RS-DDH predicts that HgZn3SeTe3 in Pmm2 has a computed band gap of 1.11 eV.
r²SCAN+rVV10 predicts that triclinic CsVOBr3Cl in P1 (in the RbVOBr3Cl lattice) has a computed band gap of 1.18 eV.
WC gives AgLiIn2Se4 in I-4 (on the lattice of NaLiIn2Se4) a computed band gap of 0.63 eV.
r2SCAN gives monoclinic scandium copper silver selenide (Sc2CuAgSe4) in Cm a computed band gap of 1.18 eV.
DD-RSH-CAM predicts that MgCdSSe in R3m (-1.5% biaxial strain in the (0001) plane) has a computed band gap of 2.76 eV.
HSE06 predicts that orthorhombic YLa2Al2 intermetallic in Cmmm has a computed band gap of 0.00 eV.
GLLB-SC predicts that orthorhombic barium disilicide (+0.8% equibiaxial strain in (010)) has a computed band gap of 1.73 eV. Experiment gives unstrained BaSi2 (Pnma) a band gap of 1.24 eV (diffuse reflectance).
HSE06 predicts that tetragonal Ir2MnAl intermetallic in P4/mmm has a computed band gap of 0.00 eV.
MS2 predicts that trigonal cesium potassium cadmium arsenide (CsKCd2As2) in P-3m1 has a computed band gap of 0.00 eV.
LDA predicts that tetragonal indium gallium sulfide (In5GaS8) in I-4 (+1% [110] uniaxial strain) has a computed band gap of 0.00 eV.
WC predicts that tetragonal vanadium boride (V3B2) in P4/mbm has a computed band gap of 0.00 eV. Experiment gives it a band gap of 0 eV (metallic, no gap).
HSE03 predicts that orthorhombic titanium boride (Ti3B4) in Immm has a computed band gap of 0.00 eV.
HSE06+D3(BJ) gives F in I4/m (at 0.5 GPa) a computed band gap of 6.76 eV.
HSE06 predicts that trigonal AlBNP in P3m1 ((0001) plane strained biaxially by +1.5%, remaining dimensions unchanged) has a computed band gap of 2.18 eV.
GW (G0W0@HSE06) predicts that monoclinic Ge2PN3 in P21 has a computed band gap of 1.51 eV.
HSE06+D3 gives SnH in R-3m (remark: doubtful: it relaxed to a cell whose proportions differ from the given one's by over 8%) a computed band gap of 0.66 eV.
LDA gives cubic antiperovskite Mg3NSb a computed band gap of 0.69 eV. In the lab, Mg3NSb (Pm-3m) shows a smallest direct gap of 1.3 eV (film, 295 K, optical absorption onset).
HSE06 gives cubic K2SCl6 in Fm-3m a computed band gap of 2.71 eV.
PBEsol predicts that trigonal cadmium zinc telluride (Cd2ZnTe3) in P3m1 (+0.5% equibiaxial strain in (0001)) has a computed band gap of 0.66 eV.
rVV10 predicts that monoclinic HfSn2S4Se2 in Cm (-2.4% equibiaxial strain in (001)) has a computed band gap of 0.22 eV.
vdW-DF2 gives Ga5P4Sb in Cm a computed band gap of 0.84 eV.
r2SCAN gives Mn2AlGe in I4mm (-1% uniaxial strain along [110]) a computed band gap of 0.00 eV.
HSE06 gives W2Pt3 in I4/mmm (on the lattice of Cr2Pt3) (remark: doubtful: it relaxed to a cell whose proportions differ from the given one's by over 8%) a computed band gap of 0.00 eV.
PBEsol+DMFT gives hexagonal RuAg3 intermetallic in P-6m2 (in the RuRh3 lattice) a computed band gap of 0.00 eV.
LDA predicts that Ti3Ru4Cu in Pmmm (on the lattice of Ti3Ru4Al) has a computed band gap of 0.00 eV.
HSEsol gives MgZn2Ge3As6 in C2 (remark: doubtful) a computed band gap of 0.22 eV.
HSE06 gives orthorhombic HfMoCN in Pmn21 a computed band gap of 0.00 eV.
M06-HF predicts that orthorhombic strontium zinc oxide (Sr2ZnO3) in Immm has a computed band gap of 8.72 eV.
TPSSh gives AuIrSe2 in R-3m a computed band gap of 1.35 eV.
HSE06 predicts that tetragonal zirconium niobium vanadium germanide (ZrNbV2Ge2) in P4mm has a computed band gap of 0.00 eV.
WC predicts that MoPt2-type VPt2 ((001) plane strained biaxially by +2%, remaining dimensions unchanged) has a computed band gap of 0.00 eV.
B3LYP predicts that trigonal magnesium lead selenide (MgPb2Se3) in P-3m1 (+2.4% equibiaxial strain in (0001)) has a computed band gap of 1.44 eV.